Calculated properties

Task: estimate the LDA result for Hf2Ni3CuAl2 (P3m1) (remark: doubtful: it includes the strain energy of another functional's geometry).
Answer: ΔH_f -0.60 eV atom⁻¹

Q: What does PBEsol give for ordered InAs0.875Sb0.125 (P-4m2)?
A: The minimum optical phonon frequency ω_min at the Γ point (imaginary modes negative) is 43.08 1/cm.

Q: What does SCAN+rVV10 give for hR24-WB3 (R-3m)?
A: The electronic density of states near the Fermi level (within about 0.2 eV) is 0.087 states/eV per atom.

Q: What does r2SCANh give for Cs4Ta3NbO12 (Im-3m)?
A: The calculated energy gap is 2.77 eV.

Task: estimate the LDA result for VCo6Ge (P4/mmm) (-1.5% equibiaxial strain in (001)).
Answer: electronic density of states near the Fermi level (within about 0.2 eV) 1.422 states/eV per atom, spin polarization around the Fermi energy -14.70 % and largest on-site spin moment 1.115 μB

Q: What does rev-vdW-DF2 give for Zr2PtS6 (P-3m1)?
A: The C33 is 38.71 GPa, the C44 is 14.92 GPa, the Poisson's ratio (Voigt–Reuss–Hill average) is 0.214 and the harmonic mean of the directional hole effective masses is 0.966 mₑ.

Task: estimate the r2SCAN+rVV10 result for Sr2Ti2As2OF2 (I4/mmm).
Answer: volume per atom 17.4 Å3/atom

Task: estimate the r2SCAN result for Mn2Pd3Ag4Au2 (C2/m) (ferromagnetic).
Answer: volume per atom 16.2 Å3/atom

Q: What does r2SCAN give for RhCd3Cu4 (I4/mmm)?
A: The K_0 is 120 GPa.

Q: What does r2SCAN give for ScTaP2 (P4/mmm)?
A: The calculated energy gap is 0.00 eV.

Experiment gives TaTe2 (C2/m) a volume of 26.32 Å³/atom (diffraction).
Task: estimate the HSE06+D3(BJ) result for TaTe2 (Pa-3).
Answer: volume per atom 25.2 Å3/atom

Q: What does AM05 give for CoPdAu2In (P3m1)?
A: The electronic density of states near the Fermi level (within about 0.4 eV) is 1.037 states/eV per atom and the largest on-site spin moment is 1.877 μB.

Q: What does PBEsol give for Zr2Ir3CuSi4 (P-4m2) (+3% equibiaxial strain in (001), other strain components zero)?
A: The electronic density of states near the Fermi level (within about 0.2 eV) is 0.480 states/eV per atom, the energy relative to the unstrained structure is 32.08 meV atom⁻¹ and the average of the two in-plane principal stresses (tension taken as positive) is 10.42 GPa.

Q: What does PBEsol give for ZnSc2GeN4 (I-42m)?
A: The harmonic mean of the directional hole effective masses is 2.847 mₑ, the Voigt–Reuss–Hill shear modulus is 48.45 GPa, the E_VRH is 131.6 GPa, the C11 is 189.5 GPa and the C12 is 141.0 GPa.

Q: What does SevenNet-0 (machine-learned potential) give for ordered Mg0.2Cd0.6Zn0.2S0.6Se0.4 (P1) (45% unlike-species pairs, P1 ordering)?
A: The relative energy taking the Cm atomic ordering with 37% unlike-species pairs as zero is -10.36 meV atom⁻¹.

Q: What does AM05 give for Sr6AgIn (I4/mmm) (+0.75% uniaxial strain along [110])?
A: The electronic density of states near the Fermi level (within about 0.2 eV) is 0.938 states/eV per atom.

Q: What does WC give for CdAg3 (Pm-3m)?
A: The volume per atom is 17.4 Å3/atom.

Task: estimate the r2SCAN result for Na2LiTiCl6 (P-3m1).
Answer: ΔH_f -1.94 eV atom⁻¹

Task: estimate the PBEsol result for VPbO2 (R-3m) (remark: doubtful: two programs disagree under PBEsol).
Answer: largest on-site spin moment 1.667 μB

Q: What does PET-MAD-S 1.6+D3(BJ) (machine-learned potential) give for InTeF (P-1)?
A: The K_0 is 19 GPa.

Task: estimate the LDA result for C5H5Cl3Ti (P21/m) (at 1.5 GPa).
Answer: calculated energy gap 2.47 eV

Q: What does PBEsol give for LaRh2P (Cmmm)?
A: The unit cell dimension a is 3.974 Å, the unit cell dimension b is 17.91 Å, the c-axis length is 4.013 Å, the D_calc is 8.737 g/cm³ and the mean nearest-neighbor separation is 2.498 Å.

Q: What does r2SCAN give for alpha-Ta2C?
A: The electronic density of states near the Fermi level (within about 0.2 eV) is 0.224 states/eV per atom, the average v_F is 5.017 10⁵ m/s, the Voigt–Reuss–Hill shear modulus is 149.2 GPa, the E_VRH is 378.5 GPa, the C11 is 494.3 GPa and the C12 is 172.2 GPa.

Q: What does PBEsol give for K2GaBSe4 (Ama2)?
A: The calculated energy gap is 0.67 eV.

Task: estimate the PBEsol result for NbRu2Pt (P4/mmm).
Answer: volume per atom 14.5 Å3/atom

Q: What does HSE06 give for TiCrNi6 (Pmm2) (remark: doubtful: it includes the strain energy of another functional's geometry)?
A: The ΔH_f is -0.10 eV atom⁻¹.

Q: What does HSE06+BSE give for LaGaO3 (Pm-3m)?
A: The n(589 nm) with excitonic effects is 2.247.

Task: estimate the PBEsol result for LaNiGe (P63/mmc).
Answer: unit cell dimension a 4.108 Å, c-axis length 8.417 Å, D_calc 7.295 g/cm³ and mean nearest-neighbor separation 2.638 Å

Task: estimate the r2SCAN+SOC result for Sc3HfCd4 (P4/mmm).
Answer: electronic density of states near the Fermi level (within about 0.2 eV) 0.882 states/eV per atom

Task: estimate the PBEsol result for Cd2STe (I-42d).
Answer: calculated energy gap 0.69 eV

Task: estimate the sX-LDA result for a 2D sheet of GeBiSbTe4.
Answer: calculated E_g^dir 0.592 eV

Task: estimate the r2SCAN result for Pr2O2S (P-3m1) (+1.5% equibiaxial strain in (11-20)).
Answer: total magnetic moment per atom 0.80 μB/atom